{"compound": "Sr2HfTiO6", "space_group": "I4/m, #87", "method": "DFT-PBE", "crystal density [g/cm^3]": 6.329, "average nearest-neighbor distance [Å]": 2.123, "cell parameter a [Å]": 5.670, "c-axis lattice parameter [Å]": 8.121, "shortest Ti nearest-neighbor distance [Å]": 1.982}
{"compound": "BaB6", "space_group": "Pm-3m, #221", "system": "biaxially strained by +1.5% in the (111) plane", "method": "AM05", "energy difference ΔE with respect to the unstrained lattice [meV atom⁻¹]": 4.791, "direction-averaged in-plane stress σip (positive for tension) [GPa]": 4.714}
{"compound": "wolframite-type ZnWO4", "system": "strained +4.5% in shear between [100] and [010]", "method": "DFT-PBEsol", "remark": "doubtful", "directionally averaged hole effective mass (harmonic mean) [m₀]": 1.091}
{"compound": "In2Ga3Al3N8", "space_group": "Cm, #8", "method": "DFT-PBE", "V/N [Å^3/atom]": 12}
{"compound": "RbVCl3", "space_group": "P6_3/mmc, #194", "method": "DFT-PBE", "cell parameter a [Å]": 7.148, "c-axis lattice parameter [Å]": 6.243, "crystal density [g/cm^3]": 2.918, "average nearest-neighbor distance [Å]": 2.708, "expt.": "a = 7.051, c = 5.985 Å (diffraction)"}
{"compound": "WMo3S8", "space_group": "Imm2", "method": "rev-vdW-DF2", "V/N [Å^3/atom]": 18}
{"compound": "ZrPdPb2", "space_group": "P4/nmm, #129", "method": "PET-MAD-S 1.6 (machine-learned potential)", "remark": "without LO-TO splitting", "highest-frequency Γ mode without LO–TO splitting [cm^-1]": 146}
{"compound": "WMoC", "space_group": "Pnc2, #30", "method": "DFT-PBEsol", "electronic density of states near the Fermi level (within about 0.4 eV) [states/eV per atom]": 0.521}
{"compound": "AgLi2N", "space_group": "P4/mmm, #123", "method": "PET-OMat-S (machine-learned potential)", "bulk modulus B [GPa]": 48}
{"compound": "MgZn2O3", "space_group": "P63mc", "method": "DFT-PBE", "cell parameter a [Å]": 3.295, "c-axis lattice parameter [Å]": 15.73, "crystal density [g/cm^3]": 4.560, "average nearest-neighbor distance [Å]": 1.998, "shortest Mg–neighbor distance in the first coordination shell [Å]": 1.985, "distance from magnesium to the furthest atom in its first coordination sphere [Å]": 2.001}
{"compound": "β-cristobalite SiO2", "space_group": "Fd-3m, #227", "system": "under 3 GPa pressure", "method": "rev-vdW-DF2", "remark": "doubtful", "directionally averaged hole effective mass (harmonic mean) [m₀]": 1.513}
{"compound": "ordered Ge1.5Si1.5N4", "space_group": "C2, #5", "system": "under uniaxial strain of +1.2% in the [001] direction", "method": "DFT (LDA)", "average electron effective mass [m₀]": 0.41}
{"compound": "Ba2ScNbO6", "space_group": "Pmm2", "method": "MACE-MPA-0 (machine-learned potential)", "enthalpy of formation [eV per atom]": -3.2}
{"compound": "PdNiZnAg", "space_group": "Cm, #8", "system": "keeping the PdNiAuAg lattice", "method": "DFT-PBE", "electronic density of states near the Fermi level (within about 0.2 eV) [states/eV per atom]": 0.674, "Fermi-surface average of vF [10⁵ m/s]": 4.060}
{"compound": "Tl2KVF6", "space_group": "Fm-3m, #225", "method": "SevenNet-0 (machine-learned potential)", "remark": "without LO-TO splitting", "highest-frequency Γ mode without LO–TO splitting [cm^-1]": 494}
{"compound": "Na6S5O", "space_group": "P31m", "system": "+3.6% biaxial strain in the (0001) plane", "method": "DFT-PBEsol", "energy difference ΔE with respect to the unstrained lattice [meV atom⁻¹]": 9.873, "direction-averaged in-plane stress σip (positive for tension) [GPa]": 1.903}
{"compound": "YInGa2O6", "space_group": "R32, #155", "method": "WC", "calculated smallest direct gap [eV]": 1.959}
{"compound": "Pt2GaSb", "space_group": "Pmn21", "method": "DFT-PBEsol", "crystal density [g/cm^3]": 13.66, "average nearest-neighbor distance [Å]": 2.583, "cell parameter a [Å]": 3.825, "b-axis lattice constant [Å]": 6.009, "c-axis lattice parameter [Å]": 6.152, "avg. NN distance at the Pt site (10 neighbors) [Å]": 2.817}
{"compound": "ordered Ge2.5Si0.5N4", "space_group": "I-4, #82", "system": "strained +4.5% in shear between [100] and [001]", "method": "HSE06@PBE", "calculated smallest direct gap [eV]": 3.267}
{"compound": "Al4P3As", "space_group": "R3m", "method": "DFT-PBE", "min. optical phonon freq. at Γ (imag. as negative) [cm^-1]": 70.23, "average high-frequency dielectric constant": 8.462, "directionally averaged long-wavelength refractive index": 2.909, "ne − no": -0.003}
{"compound": "Ba2ZrSnO6", "space_group": "P4/mmm, #123", "system": "uniaxial strain ∥ [001]: +3%, transverse dimensions constant", "method": "rigid-ion Morse (force field)", "energy difference ΔE with respect to the unstrained lattice [meV atom⁻¹]": 11.35, "uniaxial normal stress (compression negative) [GPa]": 7.930}
{"compound": "TaMn2B6", "space_group": "P6/mmm, #191", "method": "MACE-MPA-0 (machine-learned potential)", "V/N [Å^3/atom]": 8}
{"compound": "Ti5C2N3", "space_group": "I4/mmm, #139", "method": "DFT-PBEsol", "enthalpy of formation [eV per atom]": -1.6}
{"compound": "Mg2SnGeO6", "space_group": "R3, #146", "system": "under biaxial strain of +1% in the (0001) plane, other dimensions fixed", "method": "DFT-PBE", "average electron effective mass [m₀]": 0.29}
{"compound": "CuScNF", "space_group": "P3m1", "method": "HSEsol", "calculated smallest direct gap [eV]": 3.179}
{"compound": "InAlN2", "space_group": "Cm", "system": "Cm order with 54% unlike pairs", "method": "HSEsol", "remark": "doubtful: it includes the strain energy of another functional's geometry", "energy relative to the P3m1 ordering [meV atom⁻¹]": -36.05}
{"compound": "CoPtNi2Si4", "space_group": "Pm, #6", "method": "DFT-r2SCAN", "electronic density of states near the Fermi level (within about 0.2 eV) [states/eV per atom]": 0.249}
{"compound": "VTa2NbS8", "space_group": "Pmmm, #47", "system": "biaxially strained by -2% in the (001) plane", "method": "DFT-PBEsol", "electronic density of states near the Fermi level (within about 0.4 eV) [states/eV per atom]": 0.559, "spin polarization around the Fermi energy [%]": 7.14, "highest spin magnetic moment among all atomic sites [μ_B]": 0.345, "direction-averaged in-plane stress σip (positive for tension) [GPa]": -6.326}
{"compound": "PbSnTe2", "space_group": "R-3m, #166", "method": "DFT-PBE", "V/N [Å^3/atom]": 34}
{"compound": "Ti", "space_group": "Im-3m", "method": "DFT-PBEsol", "electronic density of states near the Fermi level (within about 0.2 eV) [states/eV per atom]": 2.157, "Fermi-surface average of vF [10⁵ m/s]": 3.125}
{"compound": "ordered MoS1.5Se0.5", "space_group": "P3m1, #156", "system": "uniaxial strain ∥ [1-100]: +3%, transverse dimensions constant", "method": "DFT (LDA)", "remark": "doubtful: it includes the strain energy of another functional's geometry", "energy difference ΔE with respect to the unstrained lattice [meV atom⁻¹]": 18.00}
{"compound": "Ti3V2N5", "space_group": "Immm, #71", "method": "PET-MAD-S 1.6 (machine-learned potential)", "min. optical phonon freq. at Γ (imag. as negative) [cm^-1]": -85.79}